Computed values

Q: What does HSE06+D3 give for Se<sub>3</sub>S (C2, #5) (ordered, space group C2, 0% unlike pairs)?
A: The mass per unit volume is 3.629 g/cm³, the average nearest-neighbor distance is 2.196 Å, the lattice constant a is 11.28 Å, the unit cell dimension b is 8.798 Å, the lattice parameter c is 5.586 Å and the conventional unit-cell parameter β is 117.4 °.

Task: estimate the r2SCAN result for Li<sub>2</sub>CdGeTe<sub>4</sub> (I-42m, #121).
Answer: mass per unit volume 4.723 g/cm³, average nearest-neighbor distance 2.667 Å, lattice constant a 6.282 Å, lattice parameter c 12.64 Å and average distance from the Li site to its 4 nearest neighbors 2.721 Å

Task: estimate the HSE06 result for LiBaTeF (P4/nmm, #129).
Answer: mass per unit volume 4.891 g/cm³, average nearest-neighbor distance 2.729 Å, lattice constant a 4.496 Å, lattice parameter c 9.771 Å and average distance from the Li site to its 8 nearest neighbors 2.984 Å

Q: What does r2SCAN give for Ga<sub>3</sub>As<sub>2</sub>Sb (P-3m1, #164)?
A: The mass per unit volume is 6.479 g/cm³, the average nearest-neighbor distance is 2.666 Å, the lattice constant a is 3.808 Å, the lattice parameter c is 9.812 Å and the average distance from the Ga site to its 6 nearest neighbors is 2.747 Å.

Q: What does PBEsol give for BeCd<sub>6</sub>Te<sub>7</sub> (R3, #146)?
A: The mass per unit volume is 5.882 g/cm³, the average nearest-neighbor distance is 2.669 Å, the lattice constant a is 11.85 Å, the lattice parameter c is 10.99 Å and the average distance from the Cd site to its 4 nearest neighbors is 2.798 Å.

Q: What does PBEsol give for RbScHf2O6 (P4/mmm)?
A: The mass per unit volume is 6.597 g/cm³, the average nearest-neighbor distance is 2.112 Å, the lattice constant a is 6.019 Å, the lattice parameter c is 4.054 Å and the average distance from the Sc site to its 4 nearest neighbors is 2.000 Å.

Q: What does HSE06 give for BaLaNS (Pca2<sub>1</sub>, #29)?
A: The mass per unit volume is 4.743 g/cm³, the average nearest-neighbor distance is 2.594 Å, the lattice constant a is 6.632 Å, the unit cell dimension b is 10.73 Å, the lattice parameter c is 6.345 Å and the average distance from the S site to its 4 nearest neighbors is 3.124 Å.

Task: estimate the r2SCAN result for MgCr<sub>2</sub>Pd<sub>9</sub> (I4/mmm, #139) (remark: not the ground state).
Answer: mass per unit volume 10.10 g/cm³, average nearest-neighbor distance 2.743 Å, lattice constant a 5.520 Å, lattice parameter c 23.45 Å and average distance from the Cr site to its 12 nearest neighbors 2.756 Å

Task: estimate the PBEsol result for Lu<sub>6</sub>Se<sub>5</sub> (C2/m, #12).
Answer: mass per unit volume 9.709 g/cm³, average nearest-neighbor distance 2.752 Å, lattice constant a 6.728 Å, unit cell dimension b 11.64 Å, lattice parameter c 6.717 Å and conventional unit-cell parameter β 110.0 °

Task: estimate the r2SCAN result for Ti2MoPt (P4/mmm).
Answer: mass per unit volume 10.30 g/cm³, average nearest-neighbor distance 2.713 Å, lattice constant a 3.175 Å, lattice parameter c 6.188 Å and average distance from the Ti site to its 14 nearest neighbors 2.907 Å

When BaVO3 (Pm-3m) is measured, a = 3.943 Å (295 K, Rietveld analysis of diffraction data).
Q: What does PBEsol give for BaVO3 (Pm-3m)?
A: The mass per unit volume is 6.537 g/cm³, the average nearest-neighbor distance is 2.120 Å, the lattice constant a is 3.915 Å and the average distance from the Ba site to its 12 nearest neighbors is 2.768 Å.

Task: estimate the HSE06 result for MgIn2SeSTe2 (P1, No. 1) (P1 order with 50% unlike pairs).
Answer: mass per unit volume 4.625 g/cm³, average nearest-neighbor distance 2.587 Å, lattice constant a 7.410 Å, unit cell dimension b 7.486 Å and lattice parameter c 8.416 Å